First-principles data

Formula  Space group  Method  Average volume per atom [Å^3/atom]  experiment
Ca-Mg-Rh compound CaMg$_{3}$Rh$_{2}$  P6/mmm, no. 191  DFT (r2SCAN)  19.9  -
potassium copper cobalt oxide (KCuCo$_{3}$O$_{8}$)  C2/m, no. 12  r2SCAN+U  13.7  -
strontium iron germanide (SrFeGe)  P4/nmm, no. 129  DFT (r2SCAN)  22.7  -
La(NO$_{3}$)$_{3}$  P2$_{1}$/c, no. 14  r2SCAN+rVV10  13.6  -
Y-Ir-Pd-In compound Y$_{3}$Ir$_{2}$PdIn$_{3}$  P$\bar{6}$2m, no. 189  DFT (r2SCAN)  21.3  -
Nb-Mo-Cr compound Nb$_{6}$Mo$_{5}$Cr  Immm, no. 71  DFT (r2SCAN)  16.6  -
Zr5Rh  P4/mmm  DFT (r2SCAN)  21.3  -
NiSc6S4  Cmcm  DFT (r2SCAN)  18.3  -
Au-Al compound Au$_{4}$Al  Cmmm, no. 65  DFT (r2SCAN)  18.1  Au4Al (P213): volume = 16.59 Å³/atom (diffraction)
Cr3Mn  Immm  DFT (r2SCAN)  13.6  -
Tl3Mn2PaTe6  C2/m  r2SCAN+rVV10  31.4  -
Y-Co-Zn compound Y$_{3}$CoZn$_{2}$  Pnma, no. 62  DFT (r2SCAN)  21.9  -
KRh2O4  Pm  DFT (r2SCAN)  14.4  -
Zr3MnRu2  P4/mmm  DFT (r2SCAN)  17.5  -
cerium copper plutonium sulfide (Ce$_{2}$CuPuS$_{5}$)  Cmc2$_{1}$, no. 36  DFT (r2SCAN)  22.0  -
lanthanum nickel palladium arsenide (LaNiPdAs$_{2}$)  P4/nmm, no. 129  DFT (r2SCAN)  18.2  -
calcium chromium hydride (CaCrH$_{5}$)  Pnma, no. 62  DFT (r2SCAN)  8.9  -
C13H13AgN2O2S  P-1  r2SCAN+rVV10  9.9  -
lithium magnesium manganese oxide (LiMg$_{2}$MnO$_{4}$)  I$\bar{4}$m2, no. 119  r2SCAN+U  9.0  -
potassium vanadium fluoride (K$_{3}$VF$_{6}$)  C2/m, no. 12  r2SCAN+U  16.5  -
La5Ga5Al2  C2/m  DFT (r2SCAN)  26.1  -
MnSb2O6  P-31m  r2SCAN+U  12.2  volume = 12.16 Å³/atom (298 K, diffraction)
Mo-Ni-Ir compound MoNiIr  Imm2, no. 44  DFT (r2SCAN)  13.4  -
La-Mg-Ga compound LaMg$_{3}$Ga$_{2}$  Immm, no. 71  DFT (r2SCAN)  23.2  -